We ran GGA-PBEsol on Na2MgBrClI2 (Immm) and found that its wavenumber of the lowest-lying optical phonon at the Brillouin zone centre (negative if imaginary) is -64.29 cm^-1, its ε<sub>∞</sub> (isotropic average) is 3.429 and its direction-averaged n(0) is 1.852.
When ordered SnZnSe<sub>1.5</sub>Te<sub>0.5</sub> (Cm) is calculated with r²SCAN (remark: doubtful), the electron band mass is 0.25 mₑ.
We ran r²SCAN on ordered AlAs<sub>0.2</sub>Sb<sub>0.8</sub> (I-4m2) and found that its S-wave velocity of the polycrystalline material is 2.888 km s⁻¹ and its elastic Debye temperature θ<sub>D</sub> is 314.1 K.
We ran MACE-MPA-0+D3(BJ) (machine-learned potential) on K<sub>3</sub>Al<sub>2</sub>GaSb<sub>3</sub>H<sub>3</sub> (Cm) and found that its formation energy from the elements is -0.36 eV/atom.
When NaAg3TiS4 (P-43m) is calculated with rev-vdW-DF2, the calculated bandgap energy is 1.38 eV.
When the Rb-K-Au-Bi compound Rb<sub>2</sub>KAu<sub>3</sub>Bi<sub>2</sub> (R-3m) (at 2 GPa) is calculated with GGA-PBEsol, the average volume per atom is 29.6 Å3/atom.
We ran GGA-PBEsol on CuAgCdSnSe4 (I-4) and found that its calculated bandgap energy is 0.00 eV.
When the Zr-Ti-Ni compound ZrTiNi (P4/nmm) (on the lattice of ZrTiPd) is calculated with r²SCAN, the average nearest-neighbor distance is 2.734 Å and the mean bond length between the Ni site and its 13 nearest neighbours is 2.937 Å.
When Co6Zn3Si2Ge (Cmmm) (+1% biaxial strain in the (001) plane) is calculated with GGA-PBEsol, the wavenumber of the lowest-lying optical phonon at the Brillouin zone centre (negative if imaginary) is 124.8 cm^-1.
When Ga<sub>2</sub>SiSe (I-42d) (-0.5% biaxial strain in the (100) plane) is calculated with r²SCAN, the wavenumber of the lowest-lying optical phonon at the Brillouin zone centre (negative if imaginary) is 73.50 cm^-1, the ε<sub>∞</sub> (isotropic average) is 11.02 and the direction-averaged n(0) is 3.320.
When Ag<sub>2</sub>HgSiSe<sub>2</sub>Te<sub>2</sub> (Fmm2) is calculated with r²SCAN, the calculated bandgap energy is 0.17 eV.
We ran PET-OMAD-S (machine-learned potential) on SnZrI<sub>6</sub> (tin zirconium iodide) (R-3) and found that its formation energy from the elements is -0.90 eV/atom.
We ran PET-MAD-S 1.6 (machine-learned potential) on AgInSiSe<sub>4</sub> (I-4) and found that its modulus of rigidity (Hill average) is 16.96 GPa, its Hill Young's modulus E<sub>H</sub> is 43.44 GPa, its elastic constant C<sub>11</sub> is 47.03 GPa, its elastic constant C<sub>12</sub> is 24.29 GPa, its elastic constant C<sub>13</sub> is 26.91 GPa and its elastic constant C<sub>33</sub> is 46.86 GPa.
When cubic diamond (C) (-3% biaxial strain in the (110) plane) is calculated with GGA-PBEsol, the average volume per atom is 5.3 Å3/atom. Experimentally, unstrained C (Fd-3m) has a volume of 5.67 Å³/atom (283 K, diffraction).
We ran GGA-PBEsol on ordered Ta<sub>0.5</sub>Nb<sub>1.5</sub>Ni (Amm2) and found that its average volume per atom is 15.1 Å3/atom.
When ordered Cd<sub>0.5</sub>Zn<sub>0.5</sub>Te (I-42d) is calculated with TM, the average volume per atom is 30.9 Å3/atom.